Simulation summary

At the PBEsol level, a Bi-on-Ge substitution (Bi_Ge) (site 2 of 2) in Ge3Si5 [Pmm2, orthorhombic] (biaxial ε∥ = +1.5% on (001), doping level 1/12) shows a lattice constant a of 3.969 Å, a lattice constant b of 7.935 Å, a lattice constant c of 5.500 Å, a mean distance from the doped site to its 4 nearest neighbours of 2.657 Å and a change in volume per atom of 0.756 %.
According to PBEsol, Zn substituting for B in LiBO2 [I-42d] (12.5% Zn) has a lattice constant a of 4.253 Å, a lattice constant c of 6.745 Å, a mean distance from the doped site to its 4 nearest neighbours of 1.859 Å and a change in volume per atom of 6.316 %.
At the PBEsol level, ZrTi4N5 [C2/m] shows a lattice constant a of 10.05 Å, a lattice constant b of 3.025 Å, a lattice constant c of 7.427 Å, a density of 5.957 g/cm³, a mean distance to the nearest neighbour of 2.085 Å and a β of the conventional cell of 119.4 °.
At the PBEsol level, a Ta-on-W substitution (Ta_W) in α-tungsten trioxide [P4/ncc, tetragonal] (1 out of 8) shows a lattice constant a of 5.366 Å, a lattice constant c of 7.813 Å and a mean distance from the doped site to its 6 nearest neighbours of 1.974 Å.
At the PBE level, a N-on-C substitution (N_C) in Ta3AlC2 MAX phase (1 out of 16) shows a lattice constant a of 3.100 Å, a lattice constant c of 19.24 Å, a mean distance from the doped site to its 6 nearest neighbours of 2.220 Å and a change in volume per atom of -0.134 %.
According to PBE+D3(BJ), Sb4SeS5 [Cm] has a lattice constant a of 18.38 Å, a lattice constant b of 3.903 Å, a lattice constant c of 6.760 Å, a density of 5.013 g/cm³, a mean distance to the nearest neighbour of 2.706 Å and a β of the conventional cell of 97.12 °.
At the PBEsol level, a Cd-on-Ga substitution (Cd_Ga) in CuPt-ordered InGaSb2 (biaxial ε∥ = -1.5% in (0001) ({111} in cubic indices), 1/7 substitution) shows a lattice constant a of 4.400 Å, a lattice constant c of 22.29 Å, a mean distance from the doped site to its 4 nearest neighbours of 2.765 Å and a change in volume per atom of 0.676 %.
According to r2SCAN, K2SnGeSb2 [P3m1, trigonal] has a lattice constant a of 4.292 Å and a lattice constant c of 25.97 Å.
According to PBEsol, a bismuth-for-aluminum substitution in hexagonal YRu$_3$Al$_2$ [P6/mmm] (substituted fraction x = 1/12) has a lattice constant a of 5.449 Å, a lattice constant c of 3.942 Å, a mean distance from the doped site to its 6 nearest neighbours of 2.625 Å and a change in volume per atom of 1.984 %.
At the PBEsol level, SnGeSi2O8 [Cmm2] shows a lattice constant a of 6.139 Å, a lattice constant b of 6.275 Å and a lattice constant c of 5.773 Å.
At the PBE level, Ga substituting for Si in a sheet of SiS2 (1 in 8) shows a lattice constant a of 5.995 Å, a lattice constant b of 7.935 Å, a height between the outermost atoms of 3.437 Å, a mean distance from the doped site to its 4 nearest neighbours of 2.308 Å and a change in area per atom of -1.214 %.
According to PBE, FeCo2Sn3 [Pmma, orthorhombic] has a lattice constant a of 5.234 Å, a lattice constant b of 4.302 Å and a lattice constant c of 9.263 Å.
At the PBEsol level, a Sb-on-Ge substitution (Sb_Ge) (next to 1 Ge and 3 Si) in SiGe [Cm, monoclinic] (biaxial ε∥ = -1% in (10-10) ({211} in cubic indices), 1/27 substitution) shows a lattice constant a of 6.869 Å, a lattice constant b of 3.892 Å, a lattice constant c of 9.521 Å, a mean distance from the doped site to its 4 nearest neighbours of 2.575 Å and a change in volume per atom of 0.696 %.
According to LDA, Sc3InN4 [Cmmm, orthorhombic] has a lattice constant a of 6.289 Å, a lattice constant b of 8.989 Å, a lattice constant c of 3.172 Å, a density of 5.662 g/cm³, a mean distance to the nearest neighbour of 2.210 Å and a mean distance from In to its 6 nearest neighbours of 2.285 Å.
At the PBEsol level, Mn3Ir [P63/mmc, hexagonal] shows a lattice constant a of 5.115 Å, a lattice constant c of 4.005 Å, a density of 13.07 g/cm³, a mean distance to the nearest neighbour of 2.445 Å and a shortest distance between two atoms of 2.413 Å. As measured, Mn3Ir (L12 (AuCu3 type), Pm-3m) has a density of 11070 kg/m³.
According to PBE, BaSrZr2O6 [Cmmm, orthorhombic] has a lattice constant a of 8.322 Å, a lattice constant b of 8.376 Å, a lattice constant c of 4.219 Å, a density of 5.685 g/cm³, a mean distance to the nearest neighbour of 2.238 Å and a mean distance from Zr to its 6 nearest neighbours of 2.110 Å.
At the PBE level, MnP-type platinum silicide shows a lattice constant a of 5.661 Å, a lattice constant b of 3.624 Å, a lattice constant c of 5.996 Å, a density of 12.05 g/cm³, a mean distance to the nearest neighbour of 2.439 Å and a shortest distance between two atoms of 2.439 Å. Experimentally, it has a = 5.595, b = 3.603, c = 5.932 Å (diffraction, on the paper's own axes) and a density of 12.4 g/cm³ (300 K).
According to PBE, Cd4Hg2S3Se3 [P3m1, trigonal] has a lattice constant a of 4.308 Å and a lattice constant c of 21.09 Å.
According to PBEsol, Li3Ag [P63/mmc, hexagonal] has a lattice constant a of 5.707 Å, a lattice constant c of 4.634 Å, a density of 3.270 g/cm³, a mean distance to the nearest neighbour of 2.766 Å and a shortest distance between two atoms of 2.752 Å.
According to PBE, a Sn-on-In substitution (Sn_In) (4-fold site) in Ca2In2O5 [Ima2, orthorhombic] (1 out of 8) has a lattice constant a of 15.29 Å, a lattice constant b of 5.928 Å, a lattice constant c of 5.844 Å, a mean distance from the doped site to its 4 nearest neighbours of 2.059 Å and a change in volume per atom of 0.641 %.
At the PBE level, a Co-on-Fe substitution (Co_Fe) in FePtNi [P3m1, trigonal] (25% Co-doped, under -1% (0001) epitaxial strain) shows a lattice constant a of 2.647 Å, a lattice constant c of 6.384 Å, a mean distance from the doped site to its 12 nearest neighbours of 2.609 Å and a change in volume per atom of -0.365 %.
According to PBEsol, a Bi-on-Ti substitution (Bi_Ti) (site 2 of 2) in TaTi2Si3C6 [P3m1, trigonal] (1 out of 6) has a lattice constant a of 3.195 Å, a lattice constant c of 16.30 Å, a mean distance from the doped site to its 4 nearest neighbours of 2.286 Å and a change in volume per atom of 2.312 %.
At the r2SCAN level, Cd on a lattice site (Cd_In) in hcp indium (6.25% Cd-doped) shows a lattice constant a of 3.362 Å, a lattice constant c of 5.430 Å, a mean distance from the doped site to its 12 nearest neighbours of 3.310 Å and a change in volume per atom of -1.108 %.
At the PBEsol level, Cd3Se2Te [P3m1] shows a lattice constant a of 4.404 Å, a lattice constant c of 10.79 Å, a density of 5.707 g/cm³, a mean distance to the nearest neighbour of 2.663 Å and a shortest distance between two atoms of 2.627 Å.
At the PBEsol level, LiC [Immm, orthorhombic] (ε_biaxial = -1.2%, strain plane (001)) shows a lattice constant a of 3.530 Å, a lattice constant b of 4.750 Å and a lattice constant c of 5.330 Å. When LiC (Immm) is measured, a = 3.656, b = 4.834, c = 5.442 Å (single crystal, powder X-ray diffraction, on the paper's own axes).
According to PBEsol, Te substituting for Se in Rh3Pb2Se2 [R-3m] (1 in 8) has a lattice constant a of 5.727 Å, a lattice constant c of 14.54 Å, a mean distance from the doped site to its 3 nearest neighbours of 2.557 Å and a change in volume per atom of 1.139 %.
At the PBE level, CoAl3 [P4/mmm] shows a lattice constant a of 2.756 Å, a lattice constant c of 7.499 Å, a density of 4.077 g/cm³, a mean distance to the nearest neighbour of 2.550 Å and a shortest distance between two atoms of 2.481 Å.
At the PBEsol level, SnSi2C3 [P3m1, trigonal] shows a lattice constant a of 3.244 Å and a lattice constant c of 7.996 Å.
At the rev-vdW-DF2 level, alpha-SnSe [Pnma] shows a lattice constant a of 11.72 Å, a lattice constant b of 4.208 Å, a lattice constant c of 4.440 Å, a density of 5.997 g/cm³, a mean distance to the nearest neighbour of 2.777 Å and a mean spacing of the layers of 5.860 Å. As measured, it has a = 11.507, b = 4.155, c = 4.447 Å (orthorhombic GeSe-type, Pnma setting, powder diffraction, on the paper's own axes) and a density of 6.18 g/cm³ (orthorhombic).
According to r2SCAN, a 2D slab of sodium hydroxide has a lattice constant a of 4.294 Å and a height between the outermost atoms of 3.642 Å.
At the PBE+D3(BJ) level, TiSnSe4 [P2/m] shows a lattice constant a of 5.842 Å, a lattice constant b of 3.637 Å, a lattice constant c of 6.580 Å, a density of 5.731 g/cm³, a mean distance to the nearest neighbour of 2.596 Å and a β of the conventional cell of 90.27 °.
At the PBE level, a Ga-on-Pb substitution (Ga_Pb) in PbSi3C4 [P3m1, trigonal] (1 out of 4) shows a lattice constant a of 3.206 Å, a lattice constant c of 10.74 Å, a mean distance from the doped site to its 4 nearest neighbours of 2.019 Å and a change in volume per atom of -3.042 %.